Simulation summary

Compound & Space group & System & Theory & Remark & Result & experiment \\
\hline
α-SnO & P4/nmm & - & r2SCAN+rVV10 & without LO-TO splitting & highest zone-center phonon 479 cm⁻¹ & - \\
GeSb2SeTe3 & R3m & -1.2% uniaxial strain along [0001] & PBEsol & - & energy relative to the unstrained cell 0.595 meV/atom; uniaxial stress, positive in tension -0.498 GPa & - \\
Ga2SeTe2 & - & sheet, on the lattice of Sc2SeTe2 & PBEsol & - & density of states within about 0.2 eV of the Fermi level 0.451 states/eV per atom & - \\
MgGeN2 (magnesium germanium nitride) & R3m & - & GW (G0W0@PBE) & - & computed band gap 1.60 eV & MgGeN2 (Pna21): band gap = 4.28 eV (film, optical transmittance) \\
InYAl2N4 & P-42m & +1.5% biaxial strain in the (110) plane & PBE & - & electron effective mass 0.21 electron masses & - \\
GaAs (gallium arsenide) & - & on the lattice of GaP & PBE0 & - & computed band gap 2.58 eV & unstrained GaAs (sphalerite, F-43m): band gap = 1.43 eV (at Γ) \\
MgZn2S3 & P3m1 & - & PBEsol & - & formation energy -1.00 eV per atom & - \\
Cu5Cl3Br2 & Immm & - & GFN1-xTB (tight binding) & doubtful & hole mass (harmonic mean over directions) 2.658 m_e & - \\